{"compound": "AuO2Sc", "space_group": "R-3m", "method": "DFT-PBEsol", "volume [Å³ per atom]": 13.6}
{"compound": "monoclinic InO4Ta", "system": "uniaxially strained by -3% along [100]", "method": "LAK", "electron effective mass [electron masses]": 1.14}
{"compound": "Ag5Al3", "space_group": "P3m1", "method": "DFT-PBEsol", "bulk modulus [GPa]": 108}
{"compound": "NbO6V2", "space_group": "P42/mnm", "method": "DFT-PBEsol", "formation energy [eV per atom]": -2.57}
{"compound": "AgCo4Rh3", "space_group": "Pmm2", "method": "SevenNet-0 (machine-learned potential)", "remark": "without LO-TO splitting", "highest zone-center phonon [cm⁻¹]": 248}
{"compound": "C6H4ClNO2", "space_group": "P-1", "system": "at 3 GPa", "method": "r2SCAN+D3(BJ)", "remark": "doubtful: the cell isn't fully relaxed", "volume [Å³ per atom]": 9.4, "experiment": "C6H4ClNO2 (P-1) at ambient pressure: volume = 11.01 Å³/atom (90 K, diffraction)"}
{"compound": "LaTeF", "space_group": "P4/nmm", "system": "on the lattice of SmTeF", "method": "DFT-HSE06", "theoretical smallest direct gap [eV]": 0.678}
{"compound": "FeSn4", "space_group": "P4/mcc", "method": "DFT-PBEsol", "elastic constant C44 [GPa]": 33.62, "Poisson's ratio (Hill average)": 0.302, "longitudinal speed of sound in a polycrystal [km/s]": 3.694, "transverse speed of sound in a polycrystal [km/s]": 1.967, "elastic Debye temperature [K]": 233.6}